formula	symmetry	system	method	remark	mean atomic volume [A^3/atom]	measured
LiNi2As2	I4/mmm	-	DFT (LDA)	-	15	-
Ta₁₁Cr	Cmmm	at a pressure of 16 GPa	DFT-PBEsol	-	16	-
Sr₂AuZn	P2₁/m	under biaxial strain of +0.75% in the (001) plane	DFT-PBEsol	-	29	-
α-tetrafluoromethane	-	at a pressure of 0.5 GPa	HSE06+D3	doubtful: two programs disagree under rVV10	13	CF4 (C2/c) at ambient pressure: volume = 13.32 Å³/atom (diffraction)
CrVF₆	R3̄	-	GAM	-	13	-
theta-Al₂Cu	I4/mcm	under biaxial strain of +2.4% in the (100) plane	EAM (force field)	-	15	unstrained Al2Cu (I4/mcm): volume = 14.96 Å³/atom (diffraction)
ordered Nb₀.₅Ta₀.₅S₁.₇₅Te₀.₂₅	Pm	-	HSE06+D3(BJ)	-	19	-
AgTlRuF₆	F4̄3m	-	DFT-r2SCAN	-	15	-
ordered Si₀.₃Ge₀.₇	I4̄m2	-	DFT-HSE06	-	22	-
Nb₃VCr₂Co₂	Pmm2	-	DFT-PBEsol	-	13	-
Sr2Pd3CuBi4	P-4m2	-	DFT-PBEsol	-	25	-
CaLaGaSn	Amm2	-	DFT-HSE06	-	30	-
Cd3HgS4	R3m	+3% biaxial strain in the (11-20) plane	SevenNet-0 (machine-learned potential)	-	27	-
TiAl3-type Pd3In	I4/mmm	+1.5% uniaxial strain along [100]	PET-OMat-S (machine-learned potential)	-	17	-
metallic rhodium	R3̄m	at a pressure of 6 GPa	MEAM (force field)	-	13	Rh (Fm-3m) at ambient pressure: volume = 13.75 Å³/atom (diffraction)
LiCdI₃	C2/m	-	r2SCAN+D3(BJ)	-	37	-
ordered KInI₀.₅Br₂.₅	P1	-	DFT-r2SCAN	-	38	-
AsTe	Fm3̄m	-	DFT-HSE06	-	25	-
CSi₅	P2/c	-	PET-OMat-S (machine-learned potential)	-	17	-
ordered Al₀.₅Ga₀.₅N	P3m1	[0001] axis strained uniaxially by +2.4%	SCAN	-	11	-
PbHgZnSe3	P3m1	-	PET-OMat-S (machine-learned potential)	-	31	-
CuZn₄O₅	Immm	-	DFT-r2SCAN	-	10	-
MoCo3Si4	R3	-1.5% biaxial strain in the (10-10) plane	MACE-MPA-0 (machine-learned potential)	-	12	-
tungsten semicarbide	P3̄1m	-	DFT-r2SCAN	-	13	-
Ti₅In₄Si	P4/mmm	-	DFT-r2SCAN	-	18	-
BaPbTi₂O₆	Amm2	[010] axis strained uniaxially by +0.8%	DFT-r2SCAN	-	13	-
NaBaZnSb	F4̄3m	-	DFT-HSE06	-	32	-
Ni₂Al	Pnma	-	EAM (force field)	doubtful: it relaxed to a cell whose proportions differ from the given one's by over 8%	13	-
Na₄SrCS	P6̄m2	-	DFT-PBEsol	-	23	-
D03 triiron silicide	-	-	DFT-HSE06	-	12	volume = 11.24 Å³/atom (diffraction)
InGa6As7	R3	-	DFT-HSE06	-	24	-
InAl3P2As2	R3m	-	DFT-PBEsol	-	23	-